{"compound": "1:2 ordered perovskite Ta2MgBa3O9", "system": "F_O, 6i site at (0.17, 0.83, 0.68), under the growth conditions most favorable for the defect", "method": "r²SCAN with HSE06 band edges", "remark": "further charges may be stable", "defect formation enthalpy with the Fermi energy at midgap [eV]": -1.00}
{"compound": "Hf2ON2", "space_group": "P1", "system": "C_N, Wyckoff position 1a (0.98, 0.2, 0.92)", "method": "HSE06", "(+/0) CTL above the VBM [eV]": 0.79, "(+/0) CTL below the CBM [eV]": 2.38, "(0/-) CTL above the VBM [eV]": 1.23, "(0/-) CTL below the CBM [eV]": 1.94}
{"compound": "ZnAlSbTe", "space_group": "R3m", "system": "In on Zn's site", "method": "HSE06", "(+/-) CTL above the VBM [eV]": 1.65, "(+/-) CTL below the CBM [eV]": 0.40}
{"compound": "YScO2Se", "space_group": "P21/m", "system": "F on O's site, site 2e at 0.97 0.25 0.1", "method": "r²SCAN with HSE06 band edges", "remark": "further charges may be stable", "unpaired-electron count n_unp at a net charge of +1": 0.00, "unpaired-electron count n_unp at a net charge of 0": 1}
{"compound": "Ge3Se4(001)", "space_group": "C2/m", "system": "Ge termination above Se and, on the other side, Se termination above Ge", "method": "r2SCAN", "mean surface excess energy per unit area [J/m^2]": 0.17, "tensile surface stress averaged over both faces and all in-plane directions [N/m]": 0.5}
{"compound": "SnAg2SeS2", "space_group": "Cmc2_1", "system": "Sb_Sn", "method": "DD-RSH-CAM", "remark": "further charges may be stable", "(+/-) CTL above the VBM [eV]": 0.82, "(+/-) CTL below the CBM [eV]": 0.53}
{"compound": "GeTe", "space_group": "Pnma", "method": "r²SCAN+rVV10", "cell volume per atom [Å³ per atom]": 28.3, "experiment": "GeTe (Fm-3m): volume 26.81 Å³/atom (diffraction)"}
{"compound": "In2V0.375Ti0.625O5", "space_group": "Pna2_1", "system": "randomly substituted solid solution", "method": "r²SCAN+U", "mean abs. μ_spin in V spheres [μB]": 0.74}
{"compound": "baddeleyite-type HfO2", "system": "Lu_Hf–Ca_Hf pair", "method": "PBE0", "pair binding energy (energy cost of separating the pair) for Ca_Hf′′ + Lu_Hf′ ⇌ (Ca_Hf–Lu_Hf)′′′ [eV]": -0.38}
{"compound": "NiZrSi(100)", "space_group": "Pnma", "system": "half a layer of Zr termination above half a layer of Zr and Ni", "method": "r2SCAN", "workfunction [eV]": 3.66}
{"compound": "In2AuCuS4", "space_group": "Fmm2", "system": "Sn_In, at the allowed chemical potentials that minimize its formation energy", "method": "r²SCAN with HSE06 band edges", "defect formation enthalpy with the Fermi energy at midgap [eV]": 0.40}
{"compound": "ordered GeTe0.25Se0.75", "space_group": "R3m", "system": "F_Te", "method": "r²SCAN+rVV10 with HSE06 band edges", "remark": "further charges may be stable", "(+/-) CTL above the VBM [eV]": 0.34, "(+/-) CTL below the CBM [eV]": 0.03}